SnSi2Ge3 (space group I-4m2), -1.5% biaxial strain in the (001) plane by GFN1-xTB (tight binding) -> atomic volume 24.2 Å³ per atom
sinoite (disilicon dinitride oxide) by GW (G0W0 from PBE) -> calculated E_g 7.08 eV
diplatinum silicide (space group I4/mmm), +1% uniaxial strain parallel to [001] by DFT-PBE -> strain averaged over the two transverse directions -0.296 %
Ga3V3N8 (space group P-6), +1.6% uniaxial strain along [11-20] by DFT-PBEsol -> cell length c 3.128 angstrom, calculated density 4.363 g cm⁻³, mean nearest-neighbour (NN) spacing 1.791 angstrom, shortest center-to-vertex distance in the V coordination polyhedron 1.732 angstrom, longest V bond length in the first coordination shell 1.873 angstrom, strain averaged over the two transverse directions -0.611 %
Ga3AlP4 (space group P-4m2), on the lattice of Ga3AlAs4 by DFT-r2SCAN -> bulk modulus 52 GPa
PtGe (space group F-43m) by DFT-PBE -> calculated density 9.974 g cm⁻³, mean nearest-neighbour (NN) spacing 2.437 angstrom, lattice parameter a 5.628 angstrom, mean Pt-site bond distance (CN = 4) 2.437 angstrom
Cd3ZnS2Se2 (space group Pm), +2.4% isotropic strain within the (001) plane by DFT-PBEsol -> E(ε) − E(0) 8.208 meV/atom, mean in-plane stress σ_∥ (positive = tensile) 2.312 GPa
KNaGa2Te4 (space group I422), +1% uniaxial strain parallel to [110] by MACE-MPA-0 (machine-learned potential) -> atomic volume 32.0 Å³ per atom
ordered In0.75Ga0.25Sb (space group Cm), -1.5% (001) biaxial strain, out-of-plane dimension fixed by DFT-PBE -> mean nearest-neighbour (NN) spacing 2.757 angstrom, shortest center-to-vertex distance in the Sb coordination polyhedron 2.669 angstrom, longest Sb bond length in the first coordination shell 2.875 angstrom
ordered Sn0.5Ge0.5O2 (space group P21/c), +1% isotropic strain within the (001) plane by DFT-PBE -> longest Ge bond length in the first coordination shell 2.011 angstrom, strain component in the direction normal to (001) -0.682 %
LiMg2Sn (space group Cm), +4.5% shear, axes [100] and [010] by DFT-PBE -> calculated E_g 0.00 eV
LiI (space group Fm-3m), -2% biaxial strain in the (001) plane by GLLB-SC -> calculated lowest direct bandgap 7.306 eV; vs measured: unstrained LiI (rock salt, Fm-3m): band gap 6.1 eV (mostly low-temperature values)
ordered Mg0.5Zn0.5O (space group P3m1), -2.25% strain along [11-20], no Poisson relaxation by rigid-ion Morse (force field) -> E(ε) − E(0) 3.690 meV/atom, σ (uniaxial, tension positive) -4.498 GPa
ordered Mg0.25Zn0.75O (space group Cm) by vdW-DF2 -> calculated E_g 1.44 eV; vs measured: Mg0.25Zn0.75O (alloy, wurtzite, P63mc): band gap 3.8 eV (film, 300 K, optical absorption)
aluminum nitride (space group F-43m), +0.8% isotropic strain within the (110) plane by DFT-PBE -> ε_s 8.7; vs measured: AlN (F-43m): static permittivity 8.07 (film, from the ellipsometric dielectric function)
TaNb2AsP2 (space group Cm) by PET-OMat-S (machine-learned potential) -> heat of formation -0.84 eV/atom
Sc2CS (space group R3m) by PET-MAD-S 1.6 (machine-learned potential) -> heat of formation -1.07 eV/atom
ZnSn3O4 (space group I4mm) by PBE+D3(BJ) -> lattice parameter a 5.442 angstrom, cell length c 9.211 angstrom, calculated density 5.912 g cm⁻³, mean nearest-neighbour (NN) spacing 2.102 angstrom, shortest center-to-vertex distance in the Zn coordination polyhedron 2.021 angstrom, longest Zn bond length in the first coordination shell 2.021 angstrom
wurtzite cadmium selenide (space group P63mc) by rev-vdW-DF2 (remark: without LO-TO splitting) -> ω_max(Γ) 178 cm⁻¹
ordered Mg0.75Zn0.25O (space group Pm-3m), +3.6% shear, axes [001] and [110] by PBE+D3(BJ) (remark: without LO-TO splitting) -> ω_max(Γ) 526 cm⁻¹
VAsBr (space group P3m1), -2% uniaxial strain parallel to [1-100] by PBE+D3(BJ) -> density of electronic states g(E) within roughly 0.2 eV on either side of the Fermi level 0.715 states/eV per atom, mean carrier speed at the Fermi energy 2.427 10⁵ m/s, spin polarisation in the vicinity of the Fermi level 13.78 %, largest local magnetic moment (spin contribution) 0.612 Bohr magnetons, E(ε) − E(0) 2.279 meV/atom, σ (uniaxial, tension positive) -1.779 GPa
TaNb3 (space group Pm-3n), on the lattice of TaMo3 by DFT-PBEsol -> density of electronic states g(E) within roughly 0.2 eV on either side of the Fermi level 1.282 states/eV per atom
GeSi2 (space group I-4m2) by GFN1-xTB (tight binding) -> frequency of the lowest Γ-point optical mode (negative values denote imaginary frequencies) 82.01 cm⁻¹
LaPtIn (space group P-62m) by DFT-r2SCAN -> heat of formation -1.11 eV/atom